Calculated properties

formula & space group & system & experiment & method & remark & result \\
\hline
tetragonal ordered Cd$_{0.75}$Hg$_{0.25}$S & P-4m2 & P-on-S substitution (P$_{S}$) (next to 4 Cd), site fraction 1/16 & - & PET-OMat-S+D3(BJ) (machine-learned potential) & - & substitution energy 2.28 eV \\
orthorhombic In$_2$VO$_5$ & Cmcm & - & In2VO5 (Pnma): volume = 11.62 Å³/atom (diffraction) & r²SCAN & - & volume 13.1 Å³ per atom \\
tetragonal V$_2$MoAl & P4$_2$/mmc & W-on-Mo substitution (W$_{Mo}$), 12.5% W doping & - & r²SCAN & - & density of states within about 0.4 eV of the Fermi level 1.108 states/eV per atom \\
FePt2Ga & I4/mmm & - & - & PBEsol+SOC & - & density of states within about 0.2 eV of the Fermi level 0.848 states/eV per atom; largest spin moment on one atom 2.882 μB; largest orbital moment on one atom, in size 0.038 μB \\
ScTeSe & Cmcm & - & - & r²SCAN+rVV10 & - & formation energy -1.44 eV per atom \\
monoclinic CdAl$_4$SbAs$_2$PSe & Pm & - & - & PET-OMAD-S (machine-learned potential) & - & volume 24.3 Å³ per atom \\
tetragonal PdAu$_4$ & I4/m & - & - & EAM (force field) & - & bulk modulus 172 GPa \\
orthorhombic YCu$_3$Ga$_2$ & Cmmm & neutral vacant Y site (Va$_{Y}$), 36-site supercell, all Δμ = 0 relative to the elemental phases & - & PBEsol & - & formation energy 3.94 eV \\
tetragonal Zr$_2$MoGe$_2$(101) surface & P4/mbm & film 9.9 angstroms in thickness & - & optPBE-vdW & - & work function 3.95 eV \\
cubic MgScZrIr(110) surface & F-43m & film 18.8 angstroms in thickness & - & r²SCAN & - & calculated band gap 0.00 eV \\
tetragonal magnesium germanium nitride (MgGeN$_2$) & I-42d & - & - & HSE06 & - & electron effective mass 0.25 electron masses \\
AcTlSe2 & R-3m & (11-20) surface, 9.0 Å film & - & HSE06 & - & calculated band gap 2.48 eV \\
tetragonal RuPt$_5$Pd$_4$ & P4/mmm & - & - & HSE06 & - & density of states within about 0.2 eV of the Fermi level 1.144 states/eV per atom \\
tetragonal ZrPd$_2$Si$_2$ & I4/mmm & neutral vacant Zr site (Va$_{Zr}$), 25-site supercell, all Δμ = 0 relative to the elemental phases & - & r²SCAN & - & formation energy 3.59 eV \\
tetragonal Nb$_5$W$_4$ & I4/mmm & Hf-on-Nb substitution (Hf$_{Nb}$) (8-fold site), site fraction 1/15 & - & SevenNet-l3i5 (machine-learned potential) & - & substitution energy 0.25 eV \\
hexagonal CrRh$_3$ & P-6m2 & Cu-on-Rh substitution (Cu$_{Rh}$) (next to 3 Cr and 9 Rh), site fraction 1/27 & - & HSE06 & - & density of states within about 0.4 eV of the Fermi level 0.730 states/eV per atom \\
monoclinic ordered CdGa$_4$P$_4$Se$_{0.5}$S$_{0.5}$ & Pm & - & - & HSE06 & - & mean distance from S to its 4 nearest neighbours 2.484 Å; mean distance from Se to its 4 nearest neighbours 2.564 Å \\
bixbyite gallium(III) oxide & - & neutral vacant Ga site (Va$_{Ga}$) (site 1 of 2), 40 atoms per supercell & - & r²SCAN & - & net spin moment of the cell 3 μB; largest spin moment on one atom 0.602 μB \\
monoclinic Sc$_2$In$_2$AlGa$_2$N$_7$ & Cm & - & - & PET-MAD-S 1.6+D3(BJ) (machine-learned potential) & doubtful: the cell and its end members may not have kept one structure & energy of mixing from Sc2In2Ga3N7 and Sc2In2Al3N7 in the Cm structure 1.906 meV/atom \\
ZrFe6Ge6 & P6/mmm & (10-11) surface, 7.6 Å film & - & r²SCAN & not the ground state; doubtful & work function 4.58 eV \\
tetragonal La$_4$Ag$_2$O & I4/mmm & - & - & MACE-MPA-0 (machine-learned potential) & - & elastic constant C44 14.29 GPa; Poisson's ratio (Hill average) 0.351; longitudinal speed of sound in a polycrystal 3.375 km/s; transverse speed of sound in a polycrystal 1.615 km/s; elastic Debye temperature 178.9 K \\
Sr$_2$Cu$_3$Al$_6$ & - & (10-10)-oriented film, film thickness ~13 Å, plane indexed on the ordered lattice, Au replacing the outermost Cu atoms & - & PBEsol & - & work function 3.33 eV \\
rhombohedral ordered IrSbTe$_{0.75}$S$_{0.25}$ & R3 & - & - & PBEsol & - & hole mass (harmonic mean over directions) 0.298 m_e; energy of mixing from IrSbTe and IrSbS in the P213 structure 48.43 meV/atom \\
orthorhombic MoNi$_2$(001) surface & Cmcm & film 8.3 angstroms in thickness & - & PBEsol & - & density of states within about 0.2 eV of the Fermi level 0.938 states/eV per atom \\